DFT results

Q: What does r2SCAN give for Ti3PtAu2 (P4/mmm)?
A: The volume per atom is 16.8 Å3/atom.

Q: What does MACE-MPA-0 (machine-learned potential) give for La4Ag2PbGa (R-3m)?
A: The volume per atom is 28.8 Å3/atom.

Task: estimate the r2SCAN result for orthorhombic trichromium dicarbide (at 4.5 GPa).
Answer: volume per atom 8.5 Å3/atom
In experiments on Cr3C2 (Pnma) at ambient pressure, the volume is 9.02 Å³/atom (diffraction).

Task: estimate the PET-OMat-S (machine-learned potential) result for MoPt4Ni3 (I4/mmm) (at 1.5 GPa).
Answer: volume per atom 13.7 Å3/atom

Q: What does PBEsol give for HfGa2F8 (C2/m)?
A: The volume per atom is 14.3 Å3/atom.

Q: What does SevenNet-0 (machine-learned potential) give for NaIn2Br3 (Immm)?
A: The volume per atom is 33.8 Å3/atom.

Q: What does AFQMC give for strontium monosulfide (Pm-3m) (at 1.5 GPa)?
A: The volume per atom is 23.3 Å3/atom.
In experiments on SrS (Fm-3m) at ambient pressure, the volume is 27.14 Å³/atom (diffraction).

Q: What does PBEsol give for NiTi (P31m) (+2% uniaxial strain along [0001])?
A: The volume per atom is 13.1 Å3/atom.
Experiment gives unstrained NiTi (P21/m) a volume of 13.73 Å³/atom (diffraction).

Q: What does LDA give for silver indium ditelluride (Pca2_1)?
A: The volume per atom is 32.9 Å3/atom.
Experimentally, AgInTe2 (I-42d) has a volume of 33.02 Å³/atom (diffraction).

Task: estimate the r2SCAN+D3(BJ) result for InAlTeS2 (Cm).
Answer: volume per atom 25.4 Å3/atom

Task: estimate the PBEsol result for PdCo6Sn4 (P3m1).
Answer: volume per atom 14.7 Å3/atom

Task: estimate the rVV10 result for Sn2MnSe3S3 (Cm) (+1% (001) biaxial strain).
Answer: volume per atom 24.0 Å3/atom

Q: What does MACE-MPA-0 (machine-learned potential) give for HfZr2MoN4 (C2)?
A: The volume per atom is 11.7 Å3/atom.

Task: estimate the PBEsol result for Hf6Ga2Si (P4/mmm).
Answer: volume per atom 21.0 Å3/atom

Task: estimate the EAM (force field) result for Al2Ni (Pnma).
Answer: volume per atom 13.0 Å3/atom

Task: estimate the PET-OMat-S (machine-learned potential) result for HoMn2 (Fd-3m).
Answer: volume per atom 16.8 Å3/atom

Task: estimate the SCAN+rVV10 result for MgTaPtAu (P4mm).
Answer: volume per atom 15.9 Å3/atom

Q: What does r2SCAN give for cubic perovskite lanthanum titanium trioxide?
A: The volume per atom is 12.2 Å3/atom.
When it is measured, the volume is 12.05 Å³/atom (diffraction).

Task: estimate the vdW-DF3-opt2 result for Cu5Hg2Al (I4/mmm).
Answer: volume per atom 14.2 Å3/atom

Q: What does LDA give for CHF3 (P6_3) (at 8 GPa)?
A: The volume per atom is 8.0 Å3/atom.

Task: estimate the r2SCAN result for La2RhPt3Ge4 (P-4m2).
Answer: volume per atom 19.2 Å3/atom

Task: estimate the PBEsol result for ZrGeO4 (P4/nbm).
Answer: volume per atom 10.3 Å3/atom
Experiment gives ZrGeO4 (I41/a) a volume of 10.41 Å³/atom (diffraction).

Q: What does rVV10 give for C6H10Cl4N4Pd (P-1) (at 1.5 GPa)?
A: The volume per atom is 11.4 Å3/atom.

Task: estimate the MACE-MPA-0 (machine-learned potential) result for Co6Sn5Al (Cmmm) (+3.6% biaxial strain in the (010) plane).
Answer: volume per atom 15.0 Å3/atom